DFT results

Crystal & Space group & Case & Theory & Remark & Result & measured \\
\hline
β-cristobalite silicon(IV) oxide & No. 122 & -0.5% biaxial strain in the (001) plane & non-SCC DFTB (tight binding) & - & ΔE vs. the undeformed cell 0.085 meV/atom; half-trace of the in-plane stress tensor (compression negative) -0.188 GPa & - \\
Ag1 Bi1 Cl4 & - & sheet, +4% uniaxial strain along a shortest lattice vector & DFT (PBEsol) & - & IP 6.3 eV & - \\
Al2 Ga1 N1 Sb2 & No. 156 & - & DFT (PBE) & doubtful: the cell isn't fully relaxed & computed E$_{g}$ 0.0 eV & - \\
Hg1 Pb1 S2 & No. 166 & - & r²SCAN+rVV10+SOC & doubtful: it includes the strain energy of another functional's geometry & ΔH$_{f}$ -0.4 eV per atom & - \\
Al3 Cu4 Pt1 Ru4 & No. 8 & +2% biaxial strain in the (001) plane & MACE-MPA-0 (machine-learned potential) & - & cell volume per atom 14 Å³/atom & - \\
La1 Sb1 Te4 & No. 187 & - & DFT-LDA & - & cell volume per atom 34 Å³/atom & - \\
Bi3 I3 Sb4 & No. 12 & - & DFT (PBEsol) & - & average DOS within approximately ±0.2 eV of the Fermi level 0.633 states/eV per atom & - \\
rocksalt gallium mononitride & - & +1.6% uniaxial strain along [111] & DFT (PBE) & - & ΔE vs. the undeformed cell 3.564 meV/atom; stress along the uniaxial loading direction (positive for tension) 7.312 GPa & - \\
Hf2GeSiO8 & Imm2 & - & revTPSS & - & reciprocal of the direction-averaged inverse hole effective mass 1.685 m_e & - \\
CdSO4 & Cmcm & - & HSE06@PBE & - & computed minimum direct band gap 5.361 eV & - \\
CdPbSi2O7 & C2 & - & GW (G0W0 from PBEsol) & - & computed minimum direct band gap 2.527 eV & - \\
Nb1 O6 Pb2 Ti1 & No. 123 & +1.2% biaxial strain in the (110) plane & DFT (PBEsol) & - & cell volume per atom 13 Å³/atom & - \\
Cu4SnN4 & P-43m & - & r²SCAN+D3(BJ) & - & computed E$_{g}$ 0.0 eV & - \\
titanium(II) oxide (TiO) & No. 131 & at 10 GPa & DFT (PBE) & doubtful & average DOS within approximately ±0.2 eV of the Fermi level 0.594 states/eV per atom & - \\
V4 Zn5 & No. 139 & - & DFT (PBEsol) & - & cell volume per atom 13 Å³/atom & volume 14.22 Å³/atom (diffraction) \\
Ca3 F3 N1 & No. 221 & - & DFT (PBEsol) & - & reciprocal of the direction-averaged inverse hole effective mass 0.638 m_e & - \\
Ge2 Pb1 S5 Si1 & No. 8 & - & MACE-MPA-0 (machine-learned potential) & - & lowest zone-center optical phonon frequency (negative if imaginary) -323.5 cm^-1 & - \\
Al1 C1 Na3 Se1 & No. 46 & +2% biaxial strain in the (001) plane & DFT (PBEsol) & - & m$_{e}$* 0.17 m_e & - \\
ordered PbTe$_{0.5}$S$_{0.5}$ & No. 166 & - & DFT (PBEsol) & - & lowest zone-center optical phonon frequency (negative if imaginary) 55.69 cm^-1 & - \\
Au1 Ni1 W1 & No. 194 & - & DFT (PBE) & - & cell volume per atom 14 Å³/atom & - \\
Al5 As7 Ga2 & No. 5 & -1.5% biaxial strain in the (100) plane & DFT (PBE) & - & computed E$_{g}$ 1.4 eV & - \\
As3 Ba4 & No. 220 & -3% uniaxial strain along [001] & DFT (PBEsol) & - & cell volume per atom 33 Å³/atom & - \\
Be4TiV & F-43m & - & DFT (PBEsol) & - & average DOS within approximately ±0.2 eV of the Fermi level 0.760 states/eV per atom; degree of spin polarisation around E$_{F}$ -45.52 %; largest atomic spin magnetic moment 1.325 μ_B & - \\
Be4TeO7 & F-43m & -1.5% biaxial strain in the (111) plane, other dimensions held & DFT (PBEsol) & - & m$_{e}$* 0.32 m_e & - \\